Calculated properties

When bismuth-site antimony (SbBi) in strontium silver bismuth selenide SrAgBiSe<sub>3</sub> in No. 11 (1 in 4) is calculated with GW (G₀W₀@r2SCAN), the computed largest spacing between adjacent energy levels near the Fermi level is 1.449 eV and the computed energy gap between occupied and unoccupied states is 1.449 eV. We ran r2SCAN on lead-site lithium (LiPb) (site 2 of 5) in Pb<sub>5</sub>Sn<sub>2</sub>Se<sub>2</sub>Te<sub>5</sub> in No. 8 (1 in 15) and found that its computed largest spacing between adjacent energy levels near the Fermi level is 0.712 eV and its computed energy gap between occupied and unoccupied states is 0.000 eV. We ran PBE0 on the indium titanium gallium antimonide In<sub>6</sub>TiGa<sub>11</sub>Sb<sub>18</sub> in No. 1 and found that its computed largest spacing between adjacent energy levels near the Fermi level is 1.330 eV, its computed energy gap between occupied and unoccupied states is 1.330 eV and its highest spin magnetic moment among all atomic sites is 0.977 μ_B. We ran PBE0 on Sn<sub>6</sub>GeSi<sub>5</sub> in No. 156 (remark: doubtful) and found that its computed largest spacing between adjacent energy levels near the Fermi level is 0.785 eV and its computed energy gap between occupied and unoccupied states is 0.785 eV. When the neutral oxygen vacancy (VO) (site 3 of 4) in lead(II) selenate in No. 14 (24-atom cell) is calculated with mBEEF, the computed largest spacing between adjacent energy levels near the Fermi level is 3.520 eV and the computed energy gap between occupied and unoccupied states is 3.520 eV. Experimentally, undoped PbSeO4 (P21/c) has a band gap of 4.3 eV (powder, diffuse reflectance). When a neutral In-on-Al antisite (site 2 of 3) in ScInAl6N8 in C2/m (32-atom cell) is calculated with TM, the computed largest spacing between adjacent energy levels near the Fermi level is 2.165 eV and the computed energy gap between occupied and unoccupied states is 2.165 eV. When potassium on the rubidium site in monoclinic rubidium polyphosphate in P21/c, no. 14 (substituted fraction x = 1/8) is calculated with HSE06, the computed largest spacing between adjacent energy levels near the Fermi level is 7.002 eV and the computed energy gap between occupied and unoccupied states is 7.002 eV. When the bismuth aluminum oxide BiAlO<sub>3</sub> in No. 99 is calculated with RS-DDH, the computed largest spacing between adjacent energy levels near the Fermi level is 3.273 eV and the computed energy gap between occupied and unoccupied states is 3.273 eV. We ran M08-SO on sulfur-site antimony (SbS) in rubidium zinc sulfide Rb<sub>2</sub>Zn<sub>3</sub>S<sub>4</sub> in No. 72 (1 in 16) (remark: doubtful) and found that its computed largest spacing between adjacent energy levels near the Fermi level is 3.601 eV. When selenium on a lattice site (SeAt) in a sheet of astatine (1 in 32) is calculated with LDA, the computed largest spacing between adjacent energy levels near the Fermi level is 0.378 eV and the computed energy gap between occupied and unoccupied states is 0.104 eV. We ran HSE06 on Sn<sub>3</sub>Ge<sub>5</sub>S<sub>3</sub>Te<sub>5</sub> in No. 6 and found that its computed largest spacing between adjacent energy levels near the Fermi level is 0.564 eV and its computed energy gap between occupied and unoccupied states is 0.564 eV. We ran DD-RSH-CAM on titanium-site cobalt (CoTi) in titanium trisulphide in No. 11 (1 in 8) (remark: doubtful: a hybrid seldom loses a moment, so this one has probably kept a false state from its start) and found that its computed largest spacing between adjacent energy levels near the Fermi level is 1.261 eV, its computed energy gap between occupied and unoccupied states is 0.000 eV, its net spin magnetic moment per cell is 0.000 μ_B and its highest spin magnetic moment among all atomic sites is 0.553 μ_B. In the lab, undoped TiS3 (P21/m) shows an optical gap of 1.0 eV (rounded literature value). We ran HISS on CaHBr2 in P-1 and found that its computed largest spacing between adjacent energy levels near the Fermi level is 7.034 eV and its computed energy gap between occupied and unoccupied states is 7.034 eV. When tin-site bismuth (BiSn) in cadmium hafnium tin oxide Cd<sub>2</sub>HfSnO<sub>6</sub> in No. 146 (1 in 4) is calculated with HSE06 (remark: doubtful: a hybrid seldom loses a moment, so this one has probably kept a false state from its start), the computed largest spacing between adjacent energy levels near the Fermi level is 1.697 eV, the computed energy gap between occupied and unoccupied states is 0.000 eV, the net spin magnetic moment per cell is 0.000 μ_B and the highest spin magnetic moment among all atomic sites is 0.000 μ_B. When nitrogen-site oxygen (ON) (6-fold site) in magnesium manganese nitride Mg<sub>3</sub>MnN<sub>3</sub> in No. 63 (1 in 12) is calculated with HSE06, the computed largest spacing between adjacent energy levels near the Fermi level is 0.809 eV, the computed energy gap between occupied and unoccupied states is 0.809 eV, the net spin magnetic moment per cell is 1 μ_B and the highest spin magnetic moment among all atomic sites is 2.703 μ_B. When a neutral Pb vacancy in Pb2Ti4O9F2 in C2/m (34-atom cell) is calculated with HSE06 (remark: doubtful), the computed largest spacing between adjacent energy levels near the Fermi level is 2.237 eV. As measured, undoped Pb2Ti4O9F2 (C2/m) has a band gap of 3.0 eV (powder, UV-visible diffuse reflectance). We ran HSE06 on molybdenum-site iron (FeMo) in lanthanum molybdenum oxide La<sub>2</sub>MoO<sub>6</sub> in No. 142 (1 in 4) and found that its computed largest spacing between adjacent energy levels near the Fermi level is 1.821 eV, its computed energy gap between occupied and unoccupied states is 1.821 eV, its net spin magnetic moment per cell is 2 μ_B and its highest spin magnetic moment among all atomic sites is 1.638 μ_B. In the lab, La2MoO6 (I41/acd) shows an optical gap of 3.65 eV (at an unstated temperature, by reflection spectroscopy, on a powder). We ran EV93 on magnesium-site zinc (ZnMg) (site 2 of 2) in beta-magnesium molybdate (1 in 4) and found that its computed largest spacing between adjacent energy levels near the Fermi level is 3.661 eV and its computed energy gap between occupied and unoccupied states is 3.661 eV. When undoped MgMoO4 (C2/m) is measured, the band gap is 4.97 eV (single crystal, optical absorption edge). When gallium-site tin (SnGa) in indium gallium aluminum phosphide InGa<sub>2</sub>Al<sub>2</sub>P<sub>5</sub> in No. 119 (1 in 6) is calculated with TM, the computed largest spacing between adjacent energy levels near the Fermi level is 1.282 eV and the computed energy gap between occupied and unoccupied states is 0.000 eV. When trilithium niobate in No. 217 is calculated with HSE06, the computed largest spacing between adjacent energy levels near the Fermi level is 5.508 eV and the computed energy gap between occupied and unoccupied states is 5.508 eV. We ran r2SCAN on Ge substituting for Si in Al2SiSe in I-42d (1 in 8) and found that its computed largest spacing between adjacent energy levels near the Fermi level is 1.462 eV and its computed energy gap between occupied and unoccupied states is 1.462 eV. We ran HSE06 on In<sub>4</sub>Al<sub>2</sub>P<sub>3</sub>As<sub>3</sub> in No. 146 and found that its computed largest spacing between adjacent energy levels near the Fermi level is 1.370 eV and its computed energy gap between occupied and unoccupied states is 1.370 eV. We ran HSE06 on Si substituting for Al in In2GaAlP4 in I-42m (1 in 4) and found that its computed largest spacing between adjacent energy levels near the Fermi level is 1.767 eV and its computed energy gap between occupied and unoccupied states is 0.000 eV. In the lab, undoped Al0.25Ga0.25In0.5P (alloy, F-43m) shows a band gap of 2.25 eV (disordered alloy, at direct-indirect crossover composition). We ran PBEsol on tin-site iron (FeSn) in barium tin oxide Ba<sub>3</sub>Sn<sub>2</sub>O<sub>7</sub> in No. 139 (1 in 4) (remark: doubtful) and found that its computed largest spacing between adjacent energy levels near the Fermi level is 0.256 eV.